Calculations on spinel Sc₂MnSe₄ (-4.5% uniaxial strain along [001]) with PBEsol yield a density of 4.690 g cm⁻³, a nearest-neighbor distance averaged over all atoms of 2.526 Å, a shortest Sc–neighbor distance in the first coordination shell of 2.663 Å, a largest Sc–ligand distance in the first coordination shell of 2.688 Å and an average transverse strain of 1.809 %.
Calculations on B2 YZn [Pm3̄m, no. 221] with LDA yield a D(E) averaged from about 0.2 eV below to about 0.2 eV above EF of 1.185 states/eV per atom and a mean magnitude of the group velocity on the Fermi surface of 2.729 10⁵ m/s.
Calculations on double perovskite Na₂LiAlH₆ (-1% uniaxial strain along [110]) with PBEsol yield a lowest zone-centre optic mode frequency (negative when imaginary) of -304.8 cm^-1, a mean electronic dielectric constant ε∞ of 3.771 and an orientationally averaged refractive index in the long-wavelength limit of 1.942.
With r2SCAN, we obtain for orthorhombic B1 Mn1 O4 Pd1 [Pnma, no. 62] a magnetization M of 0.57 Bohr magnetons per atom.
With PBE, we obtain for trigonal Ga1 In1 N4 Sc2 [P3m1, no. 156] (P3m1 order with 10% unlike pairs) a cell volume per atom of 14.3 Å³/atom.
Calculations on PX-phase PbTiO₃ (+0.75% biaxial strain in the (001) plane) with PBEsol yield an elastic strain energy of 0.218 meV per atom and a mean biaxial stress (tension positive) of 0.632 GPa.
Calculations on GeSi4C5 [Cm] (+3% uniaxial strain along [010], other dimensions held) with HSE06@PBE yield a computed band gap Eg of 2.19 eV.
With PBEsol, we obtain for tetragonal ordered Hf₀.₅Zr₀.₅O₂ [P4̄m2, no. 115] (remark: without LO-TO splitting) a highest optical phonon frequency at Γ of 665 cm^-1.
Calculations on CuScO2 [P-6m2] with PBE yield a ΔHf of -2.03 eV per atom.
Calculations on tetragonal Ba2 O6 Ta1 Zr1 [P4/mmm, no. 123] (at 5 GPa) with PBEsol yield a ΔV/V of -2.629 %.
With LDA, we obtain for orthorhombic ordered Sn₀.₅Ge₀.₅O [Pmc2₁, no. 26] (remark: doubtful: it includes the strain energy of another functional's geometry) a ΔHf of -1.37 eV per atom.
With PET-OMat-S (machine-learned potential), we obtain for monoclinic Co3 Ni1 Ru1 Si10 [Cm, no. 8] an arithmetic mean of the Voigt and Reuss shear moduli of 53.44 GPa, a VRH Young's modulus of 143.9 GPa, a Poisson's ratio (Voigt–Reuss–Hill average) of 0.347, a longitudinal sound velocity vl (polycrystalline) of 6.677 km/s, an isotropic aggregate VS of 3.234 km/s and an elastic Debye temperature θD of 455.8 K.
With rVV10, we obtain for SnMoS3Se [P3m1] (at 1.5 GPa) a cell volume per atom of 21.2 Å³/atom.
Calculations on tetragonal Ge2 Si1 [I4̄m2, no. 119] (-2% biaxial strain in the (110) plane) with GFN1-xTB (tight binding) (remark: doubtful: the gap is so narrow that the bands may be crossed or inverted) yield a computed band gap Eg of 0.12 eV.
Calculations on rhombohedral ordered Mg₀.₂Zn₀.₈S [R3m, no. 160] (-1.5% biaxial strain in the (0001) plane) with PBE+D3(BJ) yield an electron effective mass m* of 0.19 mₑ.
Calculations on monoclinic Ga1 In1 Sb3 Y1 [C2/m, no. 12] with PBE yield a cell volume per atom of 27.6 Å³/atom.
Calculations on tetragonal O6 Pb1 Sr1 Zr2 [I4̄2m, no. 121] with PBEsol yield a cell volume per atom of 13.8 Å³/atom.
Calculations on tetragonal ordered Zr₀.₅Ti₀.₅O₂ [P4̄m2, no. 115] with LDA yield a ΔHf of -3.65 eV per atom. As measured, ZrTiO4 (orthorhombic alpha-PbO2 type, disordered, Pbcn) has a formation enthalpy of -2015 kJ/mol (powder, 298 K, oxide-melt solution calorimetry with tabulated oxide enthalpies).
Calculations on Ni3SeO6 [R3] with HSEsol (remark: not the ground state) yield a computed band gap Eg of 1.66 eV.
Calculations on tetragonal O4 Ti1 V1 [I4̄m2, no. 119] with MACE-MPA-0 (machine-learned potential) yield a lowest zone-centre optic mode frequency (negative when imaginary) of 26.29 cm^-1.
With PBE, we obtain for orthorhombic Co4 Rh10 Si10 Sr5 [Fmmm, no. 69] a magnetization M of 0.00 Bohr magnetons per atom.
With PBEsol, we obtain for cubic C4 Sn3 Zr1 [P4̄3m, no. 215] (+1.5% uniaxial strain along [001]) a density of 6.375 g cm⁻³, a nearest-neighbor distance averaged over all atoms of 2.185 Å, a shortest C–neighbor distance in the first coordination shell of 2.181 Å, a largest C–ligand distance in the first coordination shell of 2.194 Å and an average transverse strain of -0.532 %.
Calculations on orthorhombic C1 Hf2 N3 Ti2 [Pmm2, no. 25] (+3% biaxial strain in the (010) plane) with PET-OMAD-S (machine-learned potential) yield an elastic strain energy of 32.41 meV per atom and a mean biaxial stress (tension positive) of 15.09 GPa.
With HSE06@PBE, we obtain for a free-standing 2D crystal of ordered BiBr₁.₅I₁.₅ (+1.2% uniaxial strain in its plane, at right angles to a shortest lattice vector) a computed band gap Eg of 3.42 eV.
Calculations on SrVBi2 [I4/mmm] (-1.5% biaxial strain in the (001) plane) with PBEsol yield a D(E) averaged from about 0.2 eV below to about 0.2 eV above EF of 0.658 states/eV per atom, a spin polarization near EF of 32.20 %, a largest atomic spin magnetic moment of 2.428 μB, an elastic strain energy of 3.126 meV per atom and a mean biaxial stress (tension positive) of -1.090 GPa.
With HSE06, we obtain for trigonal Ge2 Sb1 Te5 V1 [P3m1, no. 156] (-2.25% biaxial strain in the (0001) plane) (remark: doubtful: the run may have ended in a false, metastable or unconverged electronic or spin state) a largest atomic spin magnetic moment of 2.466 μB.
With PET-OMat-S (machine-learned potential), we obtain for orthorhombic Cu1 Ir1 Ni1 [Fmm2, no. 42] a lowest zone-centre optic mode frequency (negative when imaginary) of -93.43 cm^-1.
With PBE+U, we obtain for orthorhombic Dy2 O11 Sr2 V4 [Cmmm, no. 65] a lattice parameter along the a axis of 8.142 Å, a unit cell dimension b of 15.48 Å and a unit-cell parameter c of 3.767 Å.
Calculations on hexagonal Co3 Cu3 Ni1 Zn1 [P6̄m2, no. 187] with MACE-MPA-0 (machine-learned potential) yield a cell volume per atom of 11.6 Å³/atom.
Calculations on orthorhombic Ag2 Mg1 [Immm, no. 71] with PBE yield a D(E) averaged from about 0.4 eV below to about 0.4 eV above EF of 0.303 states/eV per atom.
Calculations on NiSnOF5 [C2/m] with PBE+U yield a magnetization M of 0.38 Bohr magnetons per atom.
With PBEsol, we obtain for tetragonal ordered AlP₀.₅Sb₀.₅ [P4̄m2, no. 115] an elastic modulus C33 of 99.95 GPa, an elastic modulus C44 of 45.12 GPa, a Poisson's ratio (Voigt–Reuss–Hill average) of 0.274, an empirically predicted hardness HV of 5.435 GPa, a longitudinal sound velocity vl (polycrystalline) of 5.737 km/s and an isotropic aggregate VS of 3.202 km/s.